* Na$_{11}$La$_3$H$_8$O$_6$ (Cmmm): PBEsol ΔSCF, scaled to measurement predicted lowest Ce³⁺ 4f → 5d excitation energy 2.48 eV